crystal & space group & system & lab value & theory & remark & result \\
\hline
ThMn7Pt24 & Pm-3m & - & - & r2SCAN meta-GGA & - & largest local moment 4.16 μB; magnetization 0.77 T; Fermi-level spin polarization magnitude 15 %; min(E$_{non}$-FM) − E$_{FM}$ 12 meV per magnetic atom \\
β-GaS & - & - & smallest direct gap 3.1 eV (hexagonal layered) & r2SCAN meta-GGA & - & computed E$_g$ (direct) 2.36 eV \\
NaLiMg$_2$Zn$_2$Al$_2$Te$_8$ & P$\bar{4}$, No. 81 & - & - & r2SCAN meta-GGA & - & bulk elastic modulus 37 GPa \\
CdIn$_2$SnP$_4$ & I$\bar{4}$, No. 82 & - & - & DD-r²SCANH with spin-orbit coupling & - & DD-r2SCANH minimum direct gap minus fundamental gap 0.00 eV \\
hexagonal BaFeO$_3$ & - & - & BaFeO3 (cubic perovskite, Pm-3m): saturation moment per atom 0.7 μB (powder, in a saturating field, magnetisation) & r²SCAN+U & the magnetic order is undecided & largest local moment 3.80 μB; magnetization 0.00 T; Fermi-level spin polarization magnitude 0.00 %; min(E$_{non}$-FM) − E$_{FM}$ -7 meV per magnetic atom \\
K$_2$Os$_2$O$_9$ & C2/c, No. 15 & - & - & HSE06 hybrid DFT & - & computed E$_{gap}$ 2.92 eV \\
CaPb$_2$MgO$_6$ & R3, No. 146 & neutral point defect V$_{\mathrm{O}}$ & - & r2SCAN meta-GGA & - & change in net spin moment caused by a single vacancy 0.00 μB \\
LiBiO$_2$(OH)$_2$(1 0 1) surface & P2$_1$/c, No. 14 & - & - & r²SCAN+D4 & - & ionization energy 6.31 eV \\
Cu$_2$ZnO$_2$ & P3$_1$21, No. 152 & - & - & r2SCAN meta-GGA & - & shear modulus 25 GPa; E 69 GPa \\
Ti6InGa & P-6m2 & (0001) surface & - & GGA-PBEsol & - & surface energy 1.97 J m⁻² \\
KNi$_2$AlO$_6$ & Cmcm, No. 63 & - & - & r²SCAN+U & - & net magnetization 0.00 Bohr magnetons per atom \\
TaMoC & P$\bar{3}$m1, No. 164 & - & - & r2SCAN meta-GGA & - & ΔH$_f$ -0.41 eV atom⁻¹ \\
Pd$_6$PtAu$_2$Hg$_9$(0 1 0) surface & Cmmm, No. 65 & - & - & r2SCAN meta-GGA & - & surface energy 0.78 J m⁻² \\
Sr5LaV2O7N3 & P-1 & - & - & r2SCAN meta-GGA & - & net magnetization 0.00 Bohr magnetons per atom \\
perovskite-type CdGeO$_3$ & - & - & - & HSE06 hybrid DFT & - & computed E$_g$ (direct) 2.94 eV; computed SOC-corrected band gap 2.94 eV \\
Li$_{11}$CuZr$_4$Nb$_4$Te$_8$O$_{48}$ & P1, No. 1 & - & - & r²SCANh & - & ΔH$_f$ -2.11 eV atom⁻¹ \\